{"formula": "iron metagermanate (FeGeO3)", "sg": "C2/c, monoclinic", "xc": "DFT-PBE", "lattice parameter along the a axis [Å]": 10.50, "lattice parameter b [Å]": 9.090, "c-axis lattice parameter [Å]": 5.427, "crystallographic density Dx [g/cm³]": 4.795, "mean nearest-neighbour distance [Å]": 1.823, "lattice angle β of the conventional cell [°]": 109.3, "experimental value": "a = 9.787, b = 9.132, c = 5.195 Å (powder, X-ray diffraction, on the paper's own axes)"}
{"formula": "Mg2ZnO3", "sg": "C2/m", "case": "-0.75% biaxial strain in the (001) plane", "xc": "DFT-PBE", "lattice parameter along the a axis [Å]": 13.08, "lattice parameter b [Å]": 3.008, "c-axis lattice parameter [Å]": 6.072, "crystallographic density Dx [g/cm³]": 4.629, "mean nearest-neighbour distance [Å]": 2.115, "minimum first-shell distance around O [Å]": 2.107}
{"formula": "Zn2STe", "sg": "R3m", "xc": "DFT-PBE", "lattice parameter along the a axis [Å]": 4.120, "c-axis lattice parameter [Å]": 20.19, "crystallographic density Dx [g/cm³]": 4.874, "mean nearest-neighbour distance [Å]": 2.441}
{"formula": "Ru3AuAlB7", "sg": "Pm, monoclinic", "case": "-1% biaxial strain in the (001) plane", "xc": "DFT-PBEsol", "lattice parameter along the a axis [Å]": 3.988, "lattice parameter b [Å]": 2.885, "c-axis lattice parameter [Å]": 10.54, "crystallographic density Dx [g/cm³]": 8.268, "mean nearest-neighbour distance [Å]": 1.979, "minimum first-shell distance around B [Å]": 1.785}
{"formula": "FeB-type MnB", "sg": "Pnma", "case": "at 1.5 GPa", "xc": "DFT-PBEsol", "lattice parameter along the a axis [Å]": 5.354, "lattice parameter b [Å]": 2.957, "c-axis lattice parameter [Å]": 4.066, "crystallographic density Dx [g/cm³]": 6.784, "mean nearest-neighbour distance [Å]": 1.966, "minimum first-shell distance around B [Å]": 1.796, "experimental value": "MnB (Pnma): a = 5.58, b = 2.98, c = 4.15 Å (room-temperature XRD, on the paper's own axes); MnB (Pnma) at ambient pressure: density = 6.2 g/cm³ (288 K)"}
{"formula": "MgScAlO4", "sg": "R3m, rhombohedral", "case": "+1.6% uniaxial strain along [11-20]", "xc": "DFT-PBEsol", "lattice parameter along the a axis [Å]": 3.240, "c-axis lattice parameter [Å]": 24.73, "crystallographic density Dx [g/cm³]": 3.512, "mean nearest-neighbour distance [Å]": 1.927, "minimum first-shell distance around Mg [Å]": 1.954, "largest Mg–ligand distance in the first coordination shell [Å]": 1.980}
{"formula": "TlBPAs", "sg": "R3m, rhombohedral", "xc": "DFT-PBEsol", "lattice parameter along the a axis [Å]": 3.746, "c-axis lattice parameter [Å]": 19.47, "crystallographic density Dx [g/cm³]": 6.761, "mean nearest-neighbour distance [Å]": 2.149}
{"formula": "WMoO6", "sg": "Cmcm, orthorhombic", "case": "-3% biaxial strain in the (001) plane", "xc": "DFT-PBEsol", "lattice parameter along the a axis [Å]": 7.285, "lattice parameter b [Å]": 7.705, "c-axis lattice parameter [Å]": 7.550, "crystallographic density Dx [g/cm³]": 5.890, "largest Mo–ligand distance in the first coordination shell [Å]": 1.911, "ε⊥ (normal to the (001) plane) [%]": 1.099}